Calculated properties

crystal  space group  case  functional  remark  cell volume per atom [A^3/atom]  expt.
tetragonal TaRhNiZn  #119  -  PET-OMat-S (machine-learned potential)  -  14.0  -
tetragonal NbVF6  #139  (110) biaxial strain, ε = -1%  DFT (PBEsol)  -  15.5  -
monoclinic CaHgAs  #12  -  DFT-LDA  -  24.1  -
cubic MnPt2Li  #225  -  MS-B86bl  not the ground state  13.7  -
CuLi2IrH6  P-3m1  -  SG4  -  9.4  -
Ti7GaN2  Fm-3m  -  DFT (PBEsol)  -  13.8  -
Au2CdZn  P4/mmm  -  r2SCAN meta-GGA  -  17.2  -
beta-Zn2V2O7  -  -  PET-OMat-S (machine-learned potential)  -  13.1  volume 12.71 Å³/atom (diffraction)
orthorhombic FePtNi4  #65  (100) biaxial strain, ε = +4.5%  DFT (PBEsol)  -  11.8  -
tetragonal Ti3Mo2Cu  #123  -  HSE06 hybrid DFT  -  15.4  -
monoclinic Pb6CdSnSe8  #10  -1% uniaxial strain parallel to [100]  DFT (PBEsol)  -  27.1  -
rhombohedral Cd5S2Te3  #166  -  DFT (PBEsol)  -  24.0  -